First-principles data

According to PET-OMat-S (machine-learned potential), TiSi3C4 (P3m1) has an elastic constant C44 of 57.97 GPa, a Poisson's ratio (Hill average) of 0.266, a longitudinal speed of sound in a polycrystal of 9.905 km/s, a transverse speed of sound in a polycrystal of 5.595 km/s and an elastic Debye temperature of 828.2 K.
According to DFT (LDA), TaNbMo2 (P4/mmm) has a volume of 16.0 Å³ per atom.
According to MACE-MPA-0 (machine-learned potential), orthorhombic Al2B3As3Sb2 (Imm2, No. 44) (remark: doubtful: it relaxed to a cell whose proportions differ from the given one's by over 8%) has a lowest optical phonon at the zone centre (negative if imaginary) of 40.87 cm⁻¹.
According to PET-OMAD-S (machine-learned potential), orthorhombic MgCdZn2S4 (Amm2, No. 38) (remark: without LO-TO splitting) has a top optical phonon of 363 cm⁻¹.
According to GFN1-xTB (tight binding), orthorhombic Al4P3Sb (Amm2, No. 38) (-1% [100] uniaxial strain) has a volume of 22.0 Å³ per atom.
At the rVV10 level, monoclinic ZrTe2S (P2_1/m, No. 11) shows a bulk modulus of 40 GPa.
At the DFT-PBEsol level, monoclinic NiCu2Sn4 (C2/m, No. 12) (under uniaxial strain of +2% in the [001] direction, other dimensions fixed) shows a lowest optical phonon at the zone centre (negative if imaginary) of 71.06 cm⁻¹.
At the DFT-PBEsol level, wurtzite AlAs (P63mc) (+1.2% uniaxial strain along [0001]) shows a computed smallest direct gap of 1.764 eV. Experimentally, unstrained AlAs (zinc blende, F-43m) has a smallest direct gap of 2.9 eV (photoresponse of surface barrier contact).
According to r²SCAN+rVV10, cubic Ba2RuTaO6 (Fm-3m, No. 225) has a density of states within about 0.2 eV of the Fermi level of 0.331 states/eV per atom, a spin polarisation near the Fermi level of -99.80 % and a largest spin moment on one atom of 0.678 μB.
At the rVV10 level, trigonal VHfS3Se (P3m1, No. 156) shows a net moment of 0.17 μB per atom.
At the N12 level, Cd5Se3Te2 (R3m) (+0.75% uniaxial strain along [0001]) shows a computed band gap of 0.15 eV. As measured, CdSe0.6Te0.4 (hexagonal, P63mc) has a band gap of 1.55 eV (film, optical absorption).
According to DFT-PBEsol, orthorhombic CuGaSeTe (I2_12_12_1, No. 24) (ε_biax = +2.4% in the (100) plane, all other strains zero) (remark: without LO-TO splitting) has a top optical phonon of 206 cm⁻¹.
According to optB88-vdW, hexagonal AgCu (P6_3/mmc, No. 194) has an energy of formation of 0.38 eV per atom.
According to DFT (r2SCAN), tetragonal Pd2Ni4ZnCd5 (I4/mmm, No. 139) (at a pressure of 4.5 GPa) has a computed band gap of 0.00 eV.
At the DFT-PBEsol level, BeCuP (R-3m) shows a lowest optical phonon at the zone centre (negative if imaginary) of 78.81 cm⁻¹ and a lattice thermal conductivity across the c axis at 300 K of 6.021 W/(m K).
At the DFT (r2SCAN) level, Ga6AsSb5 (P3m1) shows a volume of 27.8 Å³ per atom.
At the r²SCAN50 level, tetragonal BeZnSe2 (P-4m2, No. 115) shows a computed band gap of 5.96 eV.
According to MACE-MPA-0 (machine-learned potential), tetragonal HfMn3P2 (I4mm, No. 107) (lattice fixed to that of HfTi3P2) (remark: without LO-TO splitting) has a top optical phonon of 283 cm⁻¹.
At the DFT (r2SCAN) level, rhombohedral Sc2YAlO6 (R-3, No. 148) shows a shear modulus (Hill average) of 86.77 GPa, a Young's modulus (Hill average) of 220.6 GPa, an elastic constant C11 of 358.9 GPa, an elastic constant C12 of 132.2 GPa and an elastic constant C13 of 66.14 GPa.
According to SevenNet-0 (machine-learned potential), tetragonal CuScS2 (I-42d, No. 122) (sheared by +1.12% between the [001] and [110] axes) has an energy relative to the unstrained cell of 0.188 meV/atom and a shear stress of 0.253 GPa.
At the mBEEF level, trigonal Ba3OS2 (P-3m1, No. 164) (+0.8% [1-100] uniaxial strain) shows a volume of 29.1 Å³ per atom.
At the SevenNet-0 (machine-learned potential) level, rhombohedral Ga2NP (R3m, No. 160) (+3% (0001) biaxial strain) shows a volume of 17.1 Å³ per atom.
At the DFT (LDA) level, Al2PbBr6 (R3) shows a hole mass (harmonic mean over directions) of 0.944 m_e, a shear modulus (Hill average) of 6.00 GPa, a Young's modulus (Hill average) of 15.39 GPa, an elastic constant C11 of 23.25 GPa and an elastic constant C12 of 6.70 GPa.
According to LAK, trigonal GaAl3N3As (P3m1, No. 156) (-1.6% (0001) biaxial strain) has a computed band gap of 0.00 eV.
According to hybrid DFT (HSE06), hexagonal RbBaAs (P6_3/mmc, No. 194) has a volume of 34.9 Å³ per atom.
According to DSH, orthorhombic tungsten trioxide (Pbcn, No. 60) (+0.5% [100] uniaxial strain) has a computed smallest direct gap of 3.607 eV. Experimentally, unstrained WO3 (P21/c) has a smallest direct gap of 3.5 eV (direct optical gap, photoelectrochemical).
At the DFT (r2SCAN) level, rhombohedral Mg3Pd3In (R-3m, No. 166) shows a density of states within about 0.2 eV of the Fermi level of 0.351 states/eV per atom.
According to AM05, Pd2CuSn4 (R-3m) (+3.6% shear strain between [0001] and [1-100]) has a density of states within about 0.2 eV of the Fermi level of 0.374 states/eV per atom.
At the DFT (r2SCAN) level, orthorhombic Y2S2Se (Immm, No. 71) (sheared by +6.75% between the [010] and [100] axes) shows an energy relative to the unstrained cell of 11.36 meV/atom and a shear stress of 1.952 GPa.
According to SOGGA11, cubic silver thiophosphate (P-43m, No. 215) (ε_biax = +1.5% in the (111) plane, all other strains zero) (remark: without LO-TO splitting) has a top optical phonon of 433 cm⁻¹.
According to DFT (LDA), rhombohedral CaZnAsCl (R-3m, No. 166) has an energy of formation of -1.49 eV per atom.
At the HLE17 level, tetragonal Cs2Na2STe (P4mm, No. 99) shows a computed band gap of 3.12 eV.